Calculated properties

Q: What does Boltzmann equation in r2SCAN+rVV10 give for CaI2 [No. 164] (temperature: 300)?
A: The κl,avg (300 K, phonon BTE, r2SCAN) is 2.25 W/(m·K), the lattice thermal conductivity along the least conductive direction at 300 K (BTE, r2SCAN) is 0.71 W/(m·K), the maximum-to-minimum directional phonon thermal conductivity ratio at 300 K from vdW-corrected r²SCAN is 4.2, the mean relative phonon linewidth at 300 K (dispersion-corrected r2SCAN) is 1.8 % and the off-diagonal share of the lattice thermal conductivity at 300 K from r2SCAN Boltzmann transport is 2.00 %.

Task: estimate the Boltzmann equation in r2SCAN+rVV10 result for Li5SrMgBi2Sb [No. 160] (temperature: 300) (remark: relaxed again to a volume 9% larger than its try's).
Answer: κl,avg (300 K, phonon BTE, r2SCAN) 1.55 W/(m·K), lattice thermal conductivity along the least conductive direction at 300 K (BTE, r2SCAN) 1.15 W/(m·K), κph anisotropy ratio (max/min, 300 K, r2SCAN-BTE) 1.52, mean fractional phonon linewidth at T = 300 K from r²SCAN Boltzmann transport calculations 5.31 % and off-diagonal share of the lattice thermal conductivity at 300 K from r2SCAN Boltzmann transport 13.30 %

Task: estimate the Boltzmann equation in r2SCAN+rVV10 result for MgO [Fm-3m] (temperature: 300).
Answer: κl,avg (300 K, phonon BTE, r2SCAN) 62.54 W/(m·K), lattice thermal conductivity along the least conductive direction at 300 K (dispersion-corrected r2SCAN) 62.5 W/(m·K), κph anisotropy ratio (max/min, 300 K, r2SCAN-BTE) 1.00, mean fractional phonon linewidth at T = 300 K from r²SCAN Boltzmann transport calculations 0.66 % and off-diagonal share of the lattice thermal conductivity at 300 K from r2SCAN Boltzmann transport 0.35 %
Experimentally, MgO (Fm-3m) has a thermal conductivity of 36 W/(m K) (approximate value).

Task: estimate the Boltzmann equation in r2SCAN result for Zn3Ga4N6 [Pnnm] (temperature: 300).
Answer: κl,avg (300 K, phonon BTE, r2SCAN) 39.90 W/(m·K), lattice thermal conductivity along the least conductive direction at 300 K (r2SCAN) 15.11 W/(m·K), κph anisotropy (most conductive over least conductive direction) at T = 300 K in r2SCAN 3.7, r2SCAN average phonon linewidth-to-frequency ratio at 300 K 0.4 % and off-diagonal share of the lattice thermal conductivity at 300 K from r2SCAN Boltzmann transport 0.51 %

Task: estimate the Boltzmann equation in r2SCAN+rVV10 result for LaY3Rh3PtSbTe3 [Amm2] (temperature: 300).
Answer: κl,avg (300 K, phonon BTE, r2SCAN) 1.81 W/(m·K), lattice thermal conductivity along the least conductive direction at 300 K (BTE, r2SCAN) 1.54 W/(m·K), κph anisotropy ratio (max/min, 300 K, r2SCAN-BTE) 1.44, mean fractional phonon linewidth at T = 300 K from r²SCAN Boltzmann transport calculations 1.32 % and off-diagonal share of the lattice thermal conductivity at 300 K from r2SCAN Boltzmann transport 7.92 %

Task: estimate the Boltzmann equation in r2SCAN result for NaMoO2 [No. 2] (temperature: 300).
Answer: κl,avg (300 K, phonon BTE, r2SCAN) 10.84 W/(m·K), lattice thermal conductivity along the least conductive direction at 300 K (BTE, r2SCAN) 6.15 W/(m·K), κph anisotropy ratio (max/min, 300 K, r2SCAN-BTE) 2.31, mean fractional phonon linewidth at T = 300 K from r²SCAN Boltzmann transport calculations 1.10 % and off-diagonal share of the lattice thermal conductivity at 300 K from r2SCAN Boltzmann transport 3.12 %

Q: What does Boltzmann equation in r2SCAN+rVV10 give for CuCdAl3Sb2Te3 [No. 44] (temperature: 300)?
A: The κl,avg (300 K, phonon BTE, r2SCAN) is 4.23 W/(m·K), the lattice thermal conductivity along the least conductive direction at 300 K (dispersion-corrected r2SCAN) is 2.23 W/(m·K), the maximum-to-minimum directional phonon thermal conductivity ratio at 300 K from vdW-corrected r²SCAN is 2.4, the mean relative phonon linewidth at 300 K (dispersion-corrected r2SCAN) is 1.5 % and the off-diagonal share of the lattice thermal conductivity at 300 K from r2SCAN Boltzmann transport is 1.65 %.

Q: What does Boltzmann equation in r2SCAN+rVV10 give for BeO [No. 62] (temperature: 300, grain: 20)?
A: The κl,avg (300 K, phonon BTE, r2SCAN) is 137.13 W/(m·K), the lattice thermal conductivity along the least conductive direction at 300 K (BTE, r2SCAN) is 87.14 W/(m·K), the κph anisotropy ratio (max/min, 300 K, r2SCAN-BTE) is 2.12, the mean fractional phonon linewidth at T = 300 K from r²SCAN Boltzmann transport calculations is 0.50 %, the off-diagonal share of the lattice thermal conductivity at 300 K from r2SCAN Boltzmann transport is 0.49 % and the direction-averaged lattice thermal conductivity κL for 20 nm grains at 300 K from dispersion-corrected r2SCAN is 26.5 W/(m·K).
As measured, BeO (alpha, P63mc) has a thermal conductivity of 2.72 W/(cm K), or 272 W/(m K) (300 K).

Task: estimate the Boltzmann equation in r2SCAN result for BeGaAlO4 [No. 62] (temperature: 300).
Answer: κl,avg (300 K, phonon BTE, r2SCAN) 16.06 W/(m·K), lattice thermal conductivity along the least conductive direction at 300 K (r2SCAN) 10.6 W/(m·K), κph anisotropy ratio (max/min, 300 K, r2SCAN-BTE) 1.89, mean fractional phonon linewidth at T = 300 K from r²SCAN Boltzmann transport calculations 0.96 % and off-diagonal share of the lattice thermal conductivity at 300 K from r2SCAN Boltzmann transport 3.20 %

Task: estimate the Boltzmann equation in r2SCAN result for CuAuGa2Te4 [Pc] (temperature: 300).
Answer: κl,avg (300 K, phonon BTE, r2SCAN) 1.15 W/(m·K), lattice thermal conductivity along the least conductive direction at 300 K (BTE, r2SCAN) 1.01 W/(m·K), κph anisotropy ratio (max/min, 300 K, r2SCAN-BTE) 1.28, mean fractional phonon linewidth at T = 300 K from r²SCAN Boltzmann transport calculations 3.73 % and off-diagonal share of the lattice thermal conductivity at 300 K from r2SCAN Boltzmann transport 9.67 %

Q: What does Boltzmann equation in r2SCAN give for PtTiO4 [Cmmm] (temperature: 300)?
A: The κl,avg (300 K, phonon BTE, r2SCAN) is 20.59 W/(m·K), the lattice thermal conductivity along the least conductive direction at 300 K (BTE, r2SCAN) is 12.25 W/(m·K), the κph anisotropy ratio (max/min, 300 K, r2SCAN-BTE) is 3.01, the mean fractional phonon linewidth at T = 300 K from r²SCAN Boltzmann transport calculations is 2.82 % and the off-diagonal share of the lattice thermal conductivity at 300 K from r2SCAN Boltzmann transport is 2.26 %.

Task: estimate the Boltzmann equation in r2SCAN result for Ru3IrSb9Te3 [No. 146] (temperature: 300, grain: 50).
Answer: κl,avg (300 K, phonon BTE, r2SCAN) 12.24 W/(m·K), lattice thermal conductivity along the least conductive direction at 300 K (BTE, r2SCAN) 12.04 W/(m·K), κph anisotropy ratio (max/min, 300 K, r2SCAN-BTE) 1.05, mean fractional phonon linewidth at T = 300 K from r²SCAN Boltzmann transport calculations 0.25 %, off-diagonal share of the lattice thermal conductivity at 300 K from r2SCAN Boltzmann transport 0.70 % and r2SCAN orientationally averaged lattice thermal conductivity κ_lat for 50 nm grains at 300 K 3.6 W/(m·K)

Q: What does Boltzmann equation in r2SCAN give for LuWB4 [No. 55] (temperature: 300)?
A: The κl,avg (300 K, phonon BTE, r2SCAN) is 33.18 W/(m·K), the lattice thermal conductivity along the least conductive direction at 300 K (BTE, r2SCAN) is 27.31 W/(m·K), the κph anisotropy ratio (max/min, 300 K, r2SCAN-BTE) is 1.48, the mean fractional phonon linewidth at T = 300 K from r²SCAN Boltzmann transport calculations is 0.38 % and the off-diagonal share of the lattice thermal conductivity at 300 K from r2SCAN Boltzmann transport is 0.71 %.

Q: What does Boltzmann equation in r2SCAN+rVV10 give for 3C-SiC [No. 216] (temperature: 300, grain: 20)?
A: The κl,avg (300 K, phonon BTE, r2SCAN) is 501.03 W/(m·K), the lattice thermal conductivity along the least conductive direction at 300 K (BTE, r2SCAN) is 501.03 W/(m·K), the κph anisotropy ratio (max/min, 300 K, r2SCAN-BTE) is 1.00, the mean fractional phonon linewidth at T = 300 K from r²SCAN Boltzmann transport calculations is 0.10 % and the off-diagonal share of the lattice thermal conductivity at 300 K from r2SCAN Boltzmann transport is 1.00 %.
In experiments on it, the thermal conductivity is 500 W/(m K) (3C, 298 K).

Task: estimate the Boltzmann equation in r2SCAN result for α-MgH2 [No. 136] (temperature: 300).
Answer: κl,avg (300 K, phonon BTE, r2SCAN) 37.69 W/(m·K), lattice thermal conductivity along the least conductive direction at 300 K (r2SCAN) 32.6 W/(m·K), κph anisotropy ratio (max/min, 300 K, r2SCAN-BTE) 1.47, mean fractional phonon linewidth at T = 300 K from r²SCAN Boltzmann transport calculations 0.92 % and off-diagonal share of the lattice thermal conductivity at 300 K from r2SCAN Boltzmann transport 0.38 %

Q: What does Boltzmann equation in r2SCAN give for BaPtO3 [No. 62] (temperature: 300)?
A: The κl,avg (300 K, phonon BTE, r2SCAN) is 10.53 W/(m·K), the lattice thermal conductivity along the least conductive direction at 300 K (r2SCAN) is 2.64 W/(m·K), the κph anisotropy (most conductive over least conductive direction) at T = 300 K in r2SCAN is 10.0, the r2SCAN average phonon linewidth-to-frequency ratio at 300 K is 1.3 % and the off-diagonal share of the lattice thermal conductivity at 300 K from r2SCAN Boltzmann transport is 2.32 %.

Task: estimate the Boltzmann equation in r2SCAN result for Be2ScSbO6 [No. 148] (temperature: 300).
Answer: κl,avg (300 K, phonon BTE, r2SCAN) 20.43 W/(m·K), lattice thermal conductivity along the least conductive direction at 300 K (BTE, r2SCAN) 17.59 W/(m·K), κph anisotropy ratio (max/min, 300 K, r2SCAN-BTE) 1.24, mean fractional phonon linewidth at T = 300 K from r²SCAN Boltzmann transport calculations 0.81 % and off-diagonal share of the lattice thermal conductivity at 300 K from r2SCAN Boltzmann transport 1.38 %

Q: What does Boltzmann equation in r2SCAN give for MgOs2O6 [No. 136] (temperature: 300, grain: 50) (remark: without scattering by spins)?
A: The κl,avg (300 K, phonon BTE, r2SCAN) is 23.63 W/(m·K), the lattice thermal conductivity along the least conductive direction at 300 K (BTE, r2SCAN) is 23.17 W/(m·K), the κph anisotropy ratio (max/min, 300 K, r2SCAN-BTE) is 1.06 and the r2SCAN orientationally averaged lattice thermal conductivity κ_lat for 50 nm grains at 300 K is 8.9 W/(m·K).

Q: What does Boltzmann equation in r2SCAN give for CuBeAlO3 [No. 160] (temperature: 300, grain: 20)?
A: The κl,avg (300 K, phonon BTE, r2SCAN) is 69.54 W/(m·K), the lattice thermal conductivity along the least conductive direction at 300 K (BTE, r2SCAN) is 61.39 W/(m·K), the κph anisotropy ratio (max/min, 300 K, r2SCAN-BTE) is 1.20, the mean fractional phonon linewidth at T = 300 K from r²SCAN Boltzmann transport calculations is 1.00 %, the off-diagonal share of the lattice thermal conductivity at 300 K from r2SCAN Boltzmann transport is 0.34 % and the r2SCAN orientationally averaged lattice thermal conductivity κ_lat for 20 nm grains at 300 K is 17.6 W/(m·K).

Q: What does Boltzmann equation in r2SCAN give for PbDyBi3Si3O13 [No. 143] (temperature: 300)?
A: The κl,avg (300 K, phonon BTE, r2SCAN) is 0.80 W/(m·K), the lattice thermal conductivity along the least conductive direction at 300 K (BTE, r2SCAN) is 0.71 W/(m·K), the κph anisotropy ratio (max/min, 300 K, r2SCAN-BTE) is 1.19, the r2SCAN average phonon linewidth-to-frequency ratio at 300 K is 6.7 % and the r2SCAN coherence fraction κC/(κP + κC) at 300 K is 69 %.

Q: What does Boltzmann equation in r2SCAN+rVV10 give for Cu2CdP8 [No. 14] (temperature: 300)?
A: The κl,avg (300 K, phonon BTE, r2SCAN) is 0.89 W/(m·K), the mean fractional phonon linewidth at T = 300 K from r²SCAN Boltzmann transport calculations is 4.74 % and the off-diagonal share of the lattice thermal conductivity at 300 K from r2SCAN Boltzmann transport is 25.66 %.

Task: estimate the Boltzmann equation in r2SCAN+rVV10 result for InAlSb2 [R3m] (temperature: 300).
Answer: κl,avg (300 K, phonon BTE, r2SCAN) 16.37 W/(m·K), lattice thermal conductivity along the least conductive direction at 300 K (BTE, r2SCAN) 13.26 W/(m·K), κph anisotropy ratio (max/min, 300 K, r2SCAN-BTE) 1.35, mean fractional phonon linewidth at T = 300 K from r²SCAN Boltzmann transport calculations 0.52 % and off-diagonal share of the lattice thermal conductivity at 300 K from r2SCAN Boltzmann transport 0.21 %

Task: estimate the Boltzmann equation in r2SCAN+rVV10 result for CaCd2Sb2 [No. 164] (temperature: 300).
Answer: κl,avg (300 K, phonon BTE, r2SCAN) 2.20 W/(m·K), lattice thermal conductivity along the least conductive direction at 300 K (BTE, r2SCAN) 1.80 W/(m·K), κph anisotropy ratio (max/min, 300 K, r2SCAN-BTE) 1.33, mean fractional phonon linewidth at T = 300 K from r²SCAN Boltzmann transport calculations 3.64 % and off-diagonal share of the lattice thermal conductivity at 300 K from r2SCAN Boltzmann transport 6.12 %
Experimentally, CaCd2Sb2 (P-3m1) has a thermal conductivity of 1.06 W/(m K) (295 K, less the electrons' part, measured total less a negligible Wiedemann-Franz part).

Q: What does Boltzmann equation in r2SCAN+rVV10 give for ScSiSe3 [R-3] (temperature: 300)?
A: The κl,avg (300 K, phonon BTE, r2SCAN) is 7.85 W/(m·K), the lattice thermal conductivity along the least conductive direction at 300 K (BTE, r2SCAN) is 1.64 W/(m·K), the κph anisotropy ratio (max/min, 300 K, r2SCAN-BTE) is 6.67, the mean fractional phonon linewidth at T = 300 K from r²SCAN Boltzmann transport calculations is 0.91 % and the off-diagonal share of the lattice thermal conductivity at 300 K from r2SCAN Boltzmann transport is 1.54 %.